LiZn2AlO4 [I-42m, No. 121], neutral Zn vacancy defect, 40-atom cell
functional: vdW-DF
net spin moment of the cell: 2 μB
largest spin moment on one atom: 0.350 μB

β-Ge3N4 [P63/m], Rh substituting for Ge, 1 in 18
functional: r²SCAN
net spin moment of the cell: 1 μB

alpha-vanadium(V) oxide [Pmmn, No. 59], Y incorporated on the vanadium sublattice, 1 in 8
functional: r2SCAN+D3(BJ)-ATM
net spin moment of the cell: 2 μB
largest spin moment on one atom: 1.293 μB

InGa5AlAs7 [R3m, No. 160], neutral Ga vacancy defect (site 2 of 5), 42-atom cell
functional: GGA-PBEsol
remark: doubtful
net spin moment of the cell: 0.918 μB

Cd8SeTe7 [P3m1], Cl substituting for Se, 1 in 4
functional: r²SCAN
remark: doubtful: the moment doesn't fit the electron count, so bands are partly filled on this k-mesh
net spin moment of the cell: 0.775 μB
largest spin moment on one atom: 0.052 μB

wurtzite zinc selenide [P6_3mc, No. 186], Sb incorporated on the Se sublattice, 1 in 18
functional: HSE
remark: doubtful
net spin moment of the cell: 1 μB

coesite (silica) [C2/c, No. 15], Be incorporated on the Si sublattice (site 2 of 2), 1 in 8
functional: GGA-PBEsol
net spin moment of the cell: 2 μB
largest spin moment on one atom: 0.349 μB

magnesium boron nitride (Mg3BN3) [P4/mmm, No. 123], Na incorporated on the Mg sublattice (5-fold site), 1 in 24
functional: OFR2
remark: doubtful
net spin moment of the cell: 0.333 μB
largest spin moment on one atom: 0.133 μB

AgF2H [R-3m, No. 166], neutral Ag vacancy defect, 32-atom cell
functional: r²SCAN
remark: doubtful: the moment doesn't fit the electron count, so bands are partly filled on this k-mesh
net spin moment of the cell: 0.864 μB
largest spin moment on one atom: 0.214 μB

zirconium trisulfide (ZrS3) [P2_1/m, No. 11], vanadium incorporated on the Zr sublattice, 1 in 8
functional: r2SCAN+D3(BJ)
net spin moment of the cell: 1 μB
largest spin moment on one atom: 1.221 μB

ordered MoS1.25Te0.75 [Pm, No. 6], neutral Mo antisite on the Te site (site 1 of 3), 24-atom cell
functional: rVV10
net spin moment of the cell: 2 μB
largest spin moment on one atom: 1.326 μB

PbBi3Fe3TiO12 [P1, No. 1], neutral Bi vacancy defect (site 2 of 3), 40-atom cell
functional: r2SCAN+rVV10
remark: not the ground state
net spin moment of the cell: 27 μB
largest spin moment on one atom: 3.809 μB

L21 TaCo2Al
functional: HSE
net spin moment of the cell: 16 μB
largest spin moment on one atom: 1.365 μB
lab value: ordered moment 0.75 μB (for Co)

4H-zinc sulphide, Rh incorporated on the Zn sublattice (site 2 of 2), 1 in 16
functional: GGA-PBEsol
remark: doubtful: the moment doesn't fit the electron count, so bands are partly filled on this k-mesh
net spin moment of the cell: 1.875 μB
largest spin moment on one atom: 0.938 μB

WAlO4 [C2/m], Br substituting for O (site 2 of 3), 1 in 24
functional: DFT-LDA
net spin moment of the cell: 1 μB
largest spin moment on one atom: 0.274 μB

GST124 (GeSb2Te4) [R3m, No. 160], Pd incorporated on the Sb sublattice (site 2 of 2), 1 in 8
functional: DFT-LDA
remark: doubtful
net spin moment of the cell: 0.013 μB
largest spin moment on one atom: 0.003 μB